## Ag (Fm-3m)
MACE-MPA-0 (machine-learned potential) results
volume: 18.0 Å³ per atom
measured: volume 17.05 Å³/atom (293 K, diffraction)

## LaNbO3 (Pm-3m)
r2SCAN meta-GGA results
volume: 13.3 Å³ per atom

## Fe2PBr (P4mm, No. 99), AFM, alternating (001) planes
PBE+D3(BJ) results
volume: 17.6 Å³ per atom

## SiC2 (P-3m1), -1% biaxial strain in the (0001) plane
non-SCC DFTB (tight binding) results
volume: 9.2 Å³ per atom

## Ta2NbPS10 (Pmm2, No. 25), P = 1 GPa
DFT (PBEsol) results
remark: doubtful: the cell's symmetry or starting geometry may have kept it from a lower structure
volume: 21.2 Å³ per atom

## YTaO4 (Cmmm, No. 65), P = 7.5 GPa
MACE-MPA-0 (machine-learned potential) results
volume: 13.0 Å³ per atom
measured: YTaO4 (P2/c) at ambient pressure: volume 12.22 Å³/atom (diffraction)

## KInBrI (R3m), at 1.5 GPa
DFT (PBE) results
volume: 37.8 Å³ per atom

## Ag5CuSn2 (Pmm2, No. 25), (100) plane strained biaxially by -2%
PET-OMAD-S (machine-learned potential) results
volume: 17.1 Å³ per atom

## In2GaAs3 (I-4m2, No. 119)
DFT (PBEsol) results
volume: 26.3 Å³ per atom

## Pb2ScTaO6 (P4/mmm)
MACE-MPA-0 (machine-learned potential) results
volume: 13.8 Å³ per atom

## Ti4ZnGaC2 (P-6m2)
DFT (PBE) results
volume: 13.9 Å³ per atom

## NaCuH2O2 (Pccm)
r2SCAN meta-GGA results
remark: doubtful: it relaxed to a cell whose proportions differ from the given one's by over 8%
volume: 9.0 Å³ per atom